Computed values

Experimentally, InP (F-43m) at ambient pressure has a volume of 25.03 Å³/atom (diffraction). zinc blende InP (at a pressure of 3 GPa) was studied in MACE-MPA-0+D3(BJ) (machine-learned potential), where its V/N equals 25.0 Å³ per atom. As measured, PdCu (Pm-3m) has a volume of 13.34 Å³/atom (diffraction). B2 PdCu (#221) was studied in CHGNet 0.3.0 (machine-learned potential), where its V/N equals 13.7 Å³ per atom. Within GGA-PBEsol, Ta2Si (#164) is found to have a V/N of 17.2 Å³ per atom. LiMgN (F-43m) was studied in GGA-PBEsol, where its V/N equals 10.2 Å³ per atom. Ru2Pt (#164) was studied in GGA-PBE, where its V/N equals 14.5 Å³ per atom. In the lab, OsSi (P213) shows a volume of 13.22 Å³/atom (diffraction). FeSi-type OsSi (#198) was studied in GGA-PBE, where its V/N equals 13.7 Å³ per atom. In experiments on TaNi2 (I4/mmm), the volume is 13.11 Å³/atom (diffraction). TaNi2 (#139) was studied in GGA-PBEsol, where its V/N equals 12.8 Å³ per atom. When Li2S (Fm-3m) is measured, the volume is 15.62 Å³/atom (diffraction). Within MS2, antifluorite Li2S (Fm-3m) is found to have a V/N of 15.2 Å³ per atom. In the lab, unstrained BaTiO3 (R3m) shows a volume of 12.84 Å³/atom (diffraction). Within rigid-ion Morse (force field), rhombohedral BaTiO3 (#160) (uniaxial strain ∥ [0001]: -3%) (remark: doubtful) is found to have a V/N of 12.6 Å³ per atom. When CaCl2 (Pnnm) is measured, the volume is 28.09 Å³/atom (diffraction). Within GGA-PBEsol, CaCl2 (#225) is found to have a V/N of 24.3 Å³ per atom. In experiments on Cu3SbS4 (I-42m) at ambient pressure, the volume is 19.49 Å³/atom (diffraction). famatinite Cu3SbS4 (I-42m) (at 8 GPa) was studied in GGA-PBEsol, where its V/N equals 17.5 Å³ per atom. Experimentally, V3Ir (Pm-3n) has a volume of 13.70 Å³/atom (diffraction). Within r²SCAN, A15 V3Ir is found to have a V/N of 13.4 Å³ per atom.